SevenNet-l3i5 (machine-learned potential) run on Cu6GeGa (Pmm2) finished: volume per atom = 12.7 Å³ per atom
GGA-PBE run on O3Sn2Zn (Cmme, no. 67) finished: electronic density of states near the Fermi level (within about 0.4 eV) = 0.045 states/eV per atom
r²SCAN run on CoTe2Zn (R-3m, no. 166) finished: electronic density of states near the Fermi level (within about 0.2 eV) = 0.446 states/eV per atom, mean Fermi velocity ⟨vF⟩ = 5.296 10⁵ m/s
PBE+D3(BJ) run on CdHgBr2I2 (P-4m2), +3% biaxial strain in the (001) plane, other dimensions held finished: E_strained − E_unstrained = 6.406 meV atom⁻¹, direction-averaged in-plane stress σip (positive for tension) = 0.944 GPa
GGA-PBEsol run on hexagonal diamond silicon (P6_3/mmc, no. 194), under biaxial strain of +1.5% in the (0001) plane (remark: doubtful: the gap is so narrow that the bands may be inverted) finished: harmonic mean of the directional hole effective masses = 0.256 m_e [measured: unstrained Si (Fd-3m): hole mass 0.56 m_e (single value)]
LDA run on Hf2ZrTiO8 (P-42m) finished: E_form = -3.83 eV/atom
GGA-PBE run on CoMnPdPt (Pmm2, no. 25), using the MnCoPdNi cell parameters finished: electronic density of states near the Fermi level (within about 0.2 eV) = 0.952 states/eV per atom, mean Fermi velocity ⟨vF⟩ = 2.736 10⁵ m/s, degree of spin polarisation around EF = -23.67 %, maximum atom-resolved spin moment = 3.403 Bohr magnetons
GGA-PBEsol run on Li2SbNbO6 (R-3), +0.75% uniaxial strain along [0001] finished: volume per atom = 10.5 Å³ per atom
HSE run on Bi2GeSeTe3, nanosheet (remark: doubtful) finished: ionisation energy = 6.27 eV
BLYP run on BaFe2HfO6 (P4/mmm, no. 123) (remark: doubtful: it includes the strain energy of another functional's geometry) finished: E_form = -2.02 eV/atom
GGA-PBE run on Ge2MnNi2 (Cmcm, no. 63) finished: magnetic moment per atom = 0.75 Bohr magnetons per atom
LDA run on AuBi2Mg4Sb3 (Pm, no. 6) (remark: doubtful: it includes the strain energy of another functional's geometry) finished: E_form = -0.03 eV/atom
LDA run on BiMnSn (Fmmm, no. 69), under biaxial strain of -0.75% in the (010) plane finished: volume per atom = 20.8 Å³ per atom
Stillinger-Weber (force field) run on Cd2HgS2Se (P3m1, no. 156) finished: Hill-averaged shear modulus GH = 31.94 GPa, Hill-averaged Young's modulus = 81.51 GPa, elastic constant C11 = 106.5 GPa, elastic constant C12 = 39.38 GPa, elastic constant C13 = 36.12 GPa, elastic constant C33 = 109.9 GPa
LDA run on FeLi2Ni3O8 (R-3m, no. 166) finished: electronic density of states near the Fermi level (within about 0.4 eV) = 0.480 states/eV per atom, degree of spin polarisation around EF = -52.31 %, maximum atom-resolved spin moment = 1.122 Bohr magnetons
PET-MAD-S 1.6 (machine-learned potential) run on ordered CdS0.5Se0.5 (P3m1, no. 156) finished: elastic constant C44 = 12.94 GPa
GGA-PBE run on delta2-molybdenum mononitride, shear strain of +3% between the [0001] and [11-20] directions (remark: doubtful: the run may have ended in a false, metastable or unconverged electronic or spin state) finished: electronic density of states near the Fermi level (within about 0.2 eV) = 0.473 states/eV per atom, mean Fermi velocity ⟨vF⟩ = 7.763 10⁵ m/s
GGA-PBEsol run on Heusler Fe2SnTi (remark: doubtful) finished: electronic density of states near the Fermi level (within about 0.2 eV) = 0.137 states/eV per atom
WC run on HgMgS4Zn2 (P3m1, no. 156), P3m1-type order, 10% pairs of dissimilar atoms (remark: doubtful: it includes the strain energy of another functional's geometry) finished: ΔE relative to the P3m1 ordered structure (20% unlike pairs) = 0.177 meV atom⁻¹
GFN1-xTB (tight binding) run on GeN4Si2 (Imma, no. 74), shear strain of +3.38% between the [010] and [001] directions finished: E_strained − E_unstrained = 5.869 meV atom⁻¹, τ_shear = 5.896 GPa
vdW-DF-cx run on AuGa3 (Pm-3n, no. 223), pressurized to 5 GPa finished: volume per atom = 17.2 Å³ per atom
RPBE run on Mn2NiPt (P4/mmm, no. 123) (remark: not the ground state; doubtful: it relaxed to a cell whose proportions differ from the given one's by over 8%) finished: B0 = 146 GPa
HSE03 run on iron(III) bromide (R-3, no. 148), under biaxial strain of +1.2% in the (0001) plane finished: calculated lowest direct bandgap = 1.973 eV, maximum atom-resolved spin moment = 4.027 Bohr magnetons [measured: unstrained FeBr3 (R-3): ordered moment 4.9 μB (single crystal, for Fe, 4.8 K, single-crystal neutron diffraction)]
TPSS run on manganese nickel nitride (P-4m2, no. 115) finished: electronic density of states near the Fermi level (within about 0.4 eV) = 0.802 states/eV per atom, maximum atom-resolved spin moment = 2.706 Bohr magnetons
rSCAN run on cubic SrHfO3 (Pm-3m), at 8 GPa finished: lowest optical phonon frequency at Γ (imaginary shown as negative) = 64.88 cm⁻¹
MACE-MPA-0 (machine-learned potential) run on PtCoAl4 (I422) finished: Hill-averaged shear modulus GH = 51.08 GPa, Hill-averaged Young's modulus = 135.6 GPa, elastic constant C11 = 200.0 GPa, elastic constant C12 = 140.5 GPa, elastic constant C13 = 67.81 GPa, elastic constant C33 = 227.3 GPa
PBE+D3 run on Ga3Al2P2Sb3 (R3m) finished: E_form = -0.28 eV/atom
PBE0@PBE run on ordered AlP0.25As0.75 (Cm, no. 8), under biaxial strain of -2.25% in the (001) plane finished: calculated lowest direct bandgap = 3.166 eV
GGA-PBEsol run on CGe3Si4 (Amm2, no. 38), uniaxial strain ε = +1% along [010] finished: electronic density of states near the Fermi level (within about 0.2 eV) = 0.128 states/eV per atom, E_strained − E_unstrained = 0.924 meV atom⁻¹, σ_uniaxial (tensile > 0) = 1.563 GPa
LDA run on LaNi2Sn2 (I4/mmm, no. 139), pressurized to 4 GPa finished: calculated energy band gap = 0.00 eV
GGA-PBEsol run on Cl5Cs3Zn (I4/mcm, no. 140), uniaxial strain ε = +1.5% along [100] finished: E_strained − E_unstrained = 0.224 meV atom⁻¹, σ_uniaxial (tensile > 0) = 0.188 GPa
HSEsol run on hieratite (potassium hexafluorosilicate) finished: calculated lowest direct bandgap = 9.746 eV [measured: optical gap 9.6 eV (powder, 7.3 K, exciton peak in synchrotron VUV luminescence excitation spectrum)]